Calculated properties

At the MACE-MPA-0 (machine-learned potential) level, PtNa2Cl6 (Fm-3m) shows a mean atomic volume of 25.7 A^3/atom. At the PET-OMAD-S (machine-learned potential) level, B2 NiAl (Pm-3m) shows a mean atomic volume of 11.7 A^3/atom. As measured, it has a volume of 11.96 Å³/atom (diffraction). At the SevenNet-0 (machine-learned potential) level, ordered Ge0.25Si0.75O2 (C2) shows a mean atomic volume of 15.4 A^3/atom. At the DFT (PBE) level, Co21B6Sn2 (Fm-3m) shows a mean atomic volume of 10.2 A^3/atom. At the DFT (PBEsol) level, body-centered cubic Mo (at 12 GPa) shows a mean atomic volume of 14.8 A^3/atom. Experimentally, Mo (Im-3m) at ambient pressure has a volume of 15.58 Å³/atom (diffraction). At the DFT (PBEsol) level, MgZn3O4 (P3m1) shows a mean atomic volume of 11.9 A^3/atom. At the DFT (PBEsol) level, YSn3 (Fm-3m) shows a mean atomic volume of 26.6 A^3/atom. According to DFT (PBEsol), CdRbSb (P4/nmm) (biaxially strained by -1.2% in the (001) plane) has a mean atomic volume of 32.5 A^3/atom. At the MACE-MPA-0 (machine-learned potential) level, VTi3O8 (Cm) shows a mean atomic volume of 11.7 A^3/atom. At the PBE+D3(BJ) level, ordered MoS1.5Se0.5 (P3m1) shows a mean atomic volume of 17.8 A^3/atom. At the r2SCAN+rVV10 level, 2H-WSe2 shows a mean atomic volume of 20.7 A^3/atom. Measurements on WSe2 (P63/mmc) find a volume of 20.26 Å³/atom (diffraction). At the DFT (PBE) level, wurtzite CdSe (P6_3mc) (at 2 GPa) shows a mean atomic volume of 28.6 A^3/atom. When CdSe (P63mc) at ambient pressure is measured, the volume is 28.05 Å³/atom (diffraction). At the PET-OMAD-S (machine-learned potential) level, Sc3AlO6 (Cm) (+0.8% uniaxial strain along [010]) shows a mean atomic volume of 11.2 A^3/atom. According to DFT (PBEsol), Mo3Nb (Pm-3n) has a mean atomic volume of 16.1 A^3/atom. According to PET-OMat-S (machine-learned potential), Sn2Ir (Fm-3m) (at 1 GPa) has a mean atomic volume of 22.0 A^3/atom. In the lab, Sn2Ir (Fm-3m) at ambient pressure shows a volume of 21.22 Å³/atom (diffraction). According to PET-OMat-S (machine-learned potential), MgLa2TiO6 (R-3) has a mean atomic volume of 12.4 A^3/atom. As measured, MgLa2TiO6 (P21/c) has a volume of 12.10 Å³/atom (diffraction).